compound; symmetry; case; functional; remark; result; lab value
Ca2LaCP; P4mm; -0.75% biaxial strain in the (001) plane; WC; -; calculated band gap 0.00 eV; -
1T-HfS2; -; ε_[1-100] = -1%, uniaxial; PBE+D3(BJ); -; mean transverse strain 0.172 %; -
Co4NbTi; Pmma; -; DFT (r2SCAN); doubtful; volume 12.7 Å³ per atom; -
Be2MgAs2; P-3m1; -; rSCAN; -; calculated smallest direct gap 2.862 eV; -
Al3In2P2As3; R3m; -; RPBE; -; hole mass (harmonic mean over directions) 0.219 m_e; -
Nb; Im-3m; -; DFT (PBE); -; bulk modulus 168 GPa; bulk modulus = 170.3 GPa (bcc, polycrystal, 298 K)
ZrSSe; C2/m; -; r²SCAN+D3(BJ); -; mean distance from the Zr site to its 6 nearest neighbours 2.626 Å; -
rock-salt YN; Fm-3m; -; DFT (PBEsol); -; "shear modulus (Hill average) 128.7 GPa; Young's modulus (Hill average) 308.7 GPa; elastic constant C11 348.3 GPa; elastic constant C12 82.40 GPa; elastic constant C44 125.9 GPa; Poisson's ratio (Hill average) 0.199"; -
WMoO6; P21; -; PBE0@PBE; -; calculated smallest direct gap 3.637 eV; -
ordered PbS0.5Se0.5; R3m; -; hybrid DFT (HSE06); -; calculated band gap 1.05 eV; PbS0.5Se0.5 (alloy, Fm-3m): band gap = 0.33 eV (300 K)
rock-salt ZnO; Fm-3m; -; DFT (PBE); -; "density 6.661 g/cm³; mean distance to the nearest neighbour 2.165 Å; lattice constant a 4.329 Å; mean distance from the Zn site to its 6 nearest neighbours 2.165 Å"; density = 6.91 g/cm³ (rock salt), a = 4.28 Å (rock-salt (NaCl), metastable, retained after pressure release, energy-dispersive X-ray diffraction)
matlockite-type SrFCl; -; ε_[100] = +3%, uniaxial; PET-MAD-S 1.6 (machine-learned potential); -; "energy relative to the unstrained cell 3.487 meV/atom; uniaxial stress, positive in tension 1.885 GPa"; -
TiSi4C5; R3m; at 4 GPa; SevenNet-l3i5+D3(BJ) (machine-learned potential); -; volume 10.5 Å³ per atom; -
Fe2B; I4/mcm; NM calculation; DFT-LDA; doubtful; density of states within about 0.4 eV of the Fermi level 1.581 states/eV per atom; -
SnZrCs4I12; R-3m; biaxially strained by +2.25% in the (11-20) plane; rev-vdW-DF2; -; mean electron mass 0.48 electron masses; -
InAlO3; I4/mcm; on the lattice of YAlO3; HSE06@PBE; -; calculated band gap 1.68 eV; -
Li4RbCsCl6; C2/m; -; HSE06@PBE; -; calculated smallest direct gap 6.436 eV; -
Zr2Hf2C3N; R3m; ε_[0001] = +2%, uniaxial; MACE-MPA-0 (machine-learned potential); -; "energy relative to the unstrained cell 6.794 meV/atom; uniaxial stress, positive in tension 8.522 GPa"; -
Sb2S3; C2/m; -; PBE+D3(BJ); -; volume 23.8 Å³ per atom; Sb2S3 (Pnma): volume = 24.25 Å³/atom (diffraction)
ordered In0.5Al0.5N; R-3m; biaxially strained by +1% in the (0001) plane; DFT (PBEsol); -; strain normal to the (0001) plane -0.397 %; -
cubic Ag2O; Pn-3m; +1.6% biaxial strain in (001), no Poisson relaxation; DFT (PBEsol); without LO-TO splitting; top optical phonon 538 cm⁻¹; unstrained Ag2O (Pn-3m): highest zone-centre phonon = 540 cm⁻¹ (powder, 300 K, far-infrared absorption)
Ga5In2P2Sb5; Cm; -; PBE+D4; -; volume 27.8 Å³ per atom; -
Sn2ScSrSi2; Amm2; biaxially strained by -1% in the (001) plane; PET-OMat-S (machine-learned potential); -; volume 23.6 Å³ per atom; -
ordered Sn0.8125Si0.1875; P3m1; -; GFN1-xTB (tight binding); without LO-TO splitting; top optical phonon 343 cm⁻¹; -
α-PbF2; Pnma; +1.2% biaxial strain in the (001) plane; PET-OMAD-S (machine-learned potential); -; "energy relative to the unstrained cell 1.064 meV/atom; mean in-plane stress, positive in tension 0.890 GPa"; -
Ti4H5; P-42m; biaxially strained by +1.5% in the (001) plane; SCAN; -; calculated band gap 0.00 eV; -
TlIn3N4; P3m1; -; SevenNet-0 (machine-learned potential); -; lowest optical phonon at the zone centre (negative if imaginary) 45.65 cm⁻¹; -
TiNBr; -; nanosheet; DFT (PBE); -; lowest optical phonon at the zone centre (negative if imaginary) 59.58 cm⁻¹; -
NiCrP8; P-31c; -; DFT (PBE); -; volume 14.1 Å³ per atom; -
delta-VN; -; -; DFT (r2SCAN); -; "density of states within about 0.2 eV of the Fermi level 0.838 states/eV per atom; mean Fermi velocity 4.386 10⁵ m/s"; -
TiWN2; P-3m1; -; DFT (r2SCAN); -; "density of states within about 0.2 eV of the Fermi level 0.207 states/eV per atom; mean Fermi velocity 4.162 10⁵ m/s"; -
Ga3AsSb2; Imm2; ε_[010] = +0.5%, uniaxial; BLYP; -; "energy relative to the unstrained cell 0.153 meV/atom; uniaxial stress, positive in tension 0.345 GPa"; -